When Ag$_{2}$SiTe$_{3}$(010) surface (space group Cmc2$_{1}$) (film thickness 3.8 Å) is calculated with r2SCAN, the surface energy is 0.21 J/m².
When a lithium-on-palladium substitution (LiPd) (next to 2 Cu, 3 In and 7 Pd) in CuInPd$_{4}$ (space group C2/m) (sublattice concentration 1/24) is calculated with r2SCAN, the density of states within about 0.4 eV of the Fermi level is 0.422 states/eV per atom.
When YZrPSe (space group R3m) is calculated with PET-OMat-S (machine-learned potential), the bulk modulus is 93 GPa.
When neutral antisite tin on the germanium sublattice (SnGe) in GeSi$_{2}$Sn$_{3}$ (space group I$\bar{4}$m2) (30-atom simulation cell, with respect to the elemental phases) is calculated with r2SCAN, the defect formation energy is 0.16 eV.
When AlAs$_{5}$Ga$_{2}$In$_{2}$ (space group I$\bar{4}$m2) is calculated with r²SCAN+SOC, the computed smallest direct gap is 0.628 eV.
When BaNi$_{2}$O$_{8}$P$_{2}$ (space group R$\bar{3}$) is calculated with GAM, the computed band gap is 0.86 eV.
When a neutral vacancy on the scandium sublattice (VSc) in NOSc$_{2}$ (space group R$\bar{3}$m) (28-atom simulation cell, with respect to the elemental phases) is calculated with PBEsol, the defect formation energy is 2.87 eV.
When IrV$_{3}$(110) surface (space group Fm$\bar{3}$m) (film thickness 10.5 Å) is calculated with HSE06, the work function is 4.85 eV.
When a nickel-on-molybdenum substitution (NiMo) (site 2 of 2) in β-MgMoO$_{4}$ (space group C2/m) (sublattice concentration 1/4) is calculated with AM05 (remark: doubtful: it includes the strain energy of another functional's geometry), the substitution energy is 10.20 eV.
When CsRbCa2H6 (space group Fm-3m) is calculated with vdW-DF, the hole mass (harmonic mean over directions) is 1.270 m_e, the shear modulus (Hill average) is 19.19 GPa, the Young's modulus (Hill average) is 44.89 GPa, the highest zone-centre vibration of the computed cell is 1230 cm⁻¹, the energy of mixing from RbCaH3 and CsCaH3 in the Pm-3m structure is 1.483 meV/atom and the Poisson's ratio (Hill average) is 0.170.
When Cu$_{2}$Pd$_{2}$Sn(110) surface (space group C2/m) (film thickness 10.1 Å) is calculated with HSE06, the computed band gap is 0.00 eV.
We ran PBEsol on Ga substituting for Si (6-fold site) in Nb10Si7 (space group P-31m) (1 in 14) and found that its substitution energy is 0.98 eV.
When BaCu$_{2}$P$_{4}$ (space group I4/mmm) is calculated with r2SCAN, the density of states within about 0.4 eV of the Fermi level is 0.341 states/eV per atom.
When Cu$_{2}$Se$_{2}$Sr(11$\bar{2}$0) surface (space group P$\bar{3}$m1) (film thickness 8.2 Å) is calculated with WC, the ionization potential is 3.74 eV.
When a (11-20) film of Ti6GaN (about 12 Å thick (on the ordered crystal's own axes), with Hf for the outermost Ti) is calculated with PBEsol, the density of states within about 0.2 eV of the Fermi level is 1.179 states/eV per atom.
When Ga$_{3}$Nb$_{4}$V(100) surface (space group I4/mcm) (film thickness 10.1 Å) is calculated with HSE06, the computed band gap is 0.00 eV.
We ran HSE06+D3(BJ) on substitutional bismuth (BiP) in black P (space group Cmce) (sublattice concentration 1/24) and found that its computed widest gap near the Fermi level is 0.499 eV and its computed gap between filled and empty levels is 0.499 eV. Measurements on undoped P (black phosphorus (orthorhombic), Cmce) find a band gap of 0.33 eV (4.4 K, scanning tunneling spectroscopy).
When Al substituting for Cu in Ba2CuO3 (space group Immm) (1 in 5) is calculated with r2SCAN (remark: doubtful: the average over energy may be far from the value at the Fermi level itself, and can even change the other way), the density of states within about 0.4 eV of the Fermi level is 0.111 states/eV per atom.
We ran HSE06 on a neutral O vacancy (site 3 of 3) in Mn4SnO8 (space group C2/m) (26-atom cell, from the pure elements) (remark: not the ground state; doubtful: it includes the strain energy of another functional's geometry) and found that its defect formation energy is 3.53 eV.
When a film with its surfaces parallel to the (100) planes of CoRh$_{2}$Se$_{6}$ (thickness: approx. 9 Å, indexing: ordered cell) is calculated with LDA, the computed band gap is 0.00 eV.
We ran PET-OMat-S (machine-learned potential) on the (001) surface of Ti2NbSn (space group Cmcm) (7.1 Å film) and found that its surface energy is 1.70 J/m².
We ran HSEsol on AlBaCu$_{2}$ (space group R$\bar{3}$m) and found that its density of states within about 0.2 eV of the Fermi level is 0.444 states/eV per atom and its mean Fermi velocity is 6.588 10⁵ m/s.
When a gallium-on-silicon substitution (GaSi) in MoSi$_{2}$Zr$_{2}$ (space group P4/mbm) (sublattice concentration 1/12) is calculated with HSE06, the substitution energy is 0.86 eV.
When a neutral vacancy on the copper sublattice (VCu) in AsCuSe (space group Pnma) (24-atom simulation cell, with respect to the elemental phases) is calculated with PET-OMat-S (machine-learned potential), the defect formation energy is 0.30 eV.
We ran r²SCAN+rVV10 on Ir$_{2}$MnNi$_{6}$(001) surface (space group P$\bar{1}$) (film thickness 10.8 Å) (remark: not the ground state) and found that its net moment is 1.01 μB per atom.
When a neutral vacancy on the antimony sublattice (VSb) in AsIn$_{4}$PSb$_{2}$ (space group I$\bar{4}$2m) (simulation box of 32 atoms) is calculated with r2SCAN, the mean outward shift of the defect site's first shell of neighbours is -0.310 Å and the largest shift of a host atom is 0.310 Å.
We ran MACE-MPA-0 (machine-learned potential) on AuLaO(11$\bar{2}$0) surface (space group R$\bar{3}$m) (film thickness 8.1 Å) and found that its surface energy is 0.68 J/m².
When CuGaZn$_{3}$(100) surface (space group Cmcm) (film thickness 6.4 Å) is calculated with MS1 (remark: doubtful), the density of states within about 0.2 eV of the Fermi level is 0.367 states/eV per atom.
When a titanium-on-hafnium substitution (TiHf) in CHf$_{2}$ (space group Fd$\bar{3}$m) (sublattice concentration 1/32) is calculated with PBEsol, the density of states within about 0.4 eV of the Fermi level is 0.380 states/eV per atom.
When an atomically thin sheet of Mo$_{2}$SSe$_{2}$Te (space group Cm) (2-layer-thick film) is calculated with HISS (remark: doubtful), the ionization potential is 5.73 eV.
We ran LDA on a rhodium-on-magnesium substitution (RhMg) in wurtzite MgTe (sublattice concentration 1/18) (remark: doubtful: it includes the strain energy of another functional's geometry) and found that its substitution energy is 3.79 eV.
When AgAlZr (space group P$\bar{6}$m2) is calculated with SevenNet-0 (machine-learned potential) (remark: doubtful: it relaxed to a cell whose proportions differ from the given one's by over 8%), the energy of formation is -0.30 eV per atom.